DFT results

With PBEsol+D3(BJ), we obtain for BeCuGaTe₃ [Cm] an average volume per atom of 24 Å^3/atom.
When ZrSi2 (Cmcm) at ambient pressure is measured, the volume is 16.71 Å³/atom (diffraction). With PBEsol, we obtain for C49 ZrSi₂ (pressure: 12 GPa) an average volume per atom of 15 Å^3/atom.
Calculations on WNi₃ [P6₃/mmc] with MACE-MPA-0 (machine-learned potential) yield an average volume per atom of 12 Å^3/atom.
With HSE06, we obtain for HfPt₂Au [I4/mmm] (biaxially strained by +0.5% in the (001) plane) an average volume per atom of 17 Å^3/atom.
With rVV10, we obtain for Hf₂TiS₅Se [Cm] (+3% strain applied along the [100] axis) an average volume per atom of 23 Å^3/atom.
With MS-B86bl, we obtain for Cu3MoAs2 [P-4m2] an average volume per atom of 14 Å^3/atom.
With r2SCAN, we obtain for SrPb₂Te₃ [P3̄m1] an average volume per atom of 36 Å^3/atom.
With PBEsol, we obtain for MgHfNi₂ [Cmmm] an average volume per atom of 15 Å^3/atom.
Calculations on CsErS₂ [R3̄m] (biaxially strained by -1.2% in the (0001) plane) with r2SCAN yield an average volume per atom of 28 Å^3/atom.
With PBEsol, we obtain for PtSn3S7Se [R3m] an average volume per atom of 23 Å^3/atom.
With r2SCAN, we obtain for MgZnPoTe [Cc] an average volume per atom of 33 Å^3/atom.
Calculations on TaSi [Pnma] with PBEsol yield an average volume per atom of 15 Å^3/atom.
Calculations on CaZn₂SiAs [I4mm] with PET-OMat-S (machine-learned potential) yield an average volume per atom of 20 Å^3/atom.
Calculations on CrNi4 [I4/m] with LDA yield an average volume per atom of 10 Å^3/atom.
Calculations on Cs₅CuO₂Te [P4/mmm] with PBEsol yield an average volume per atom of 36 Å^3/atom.
With PBEsol, we obtain for Ti₄GeC₂Sb [P6̄m2] an average volume per atom of 14 Å^3/atom.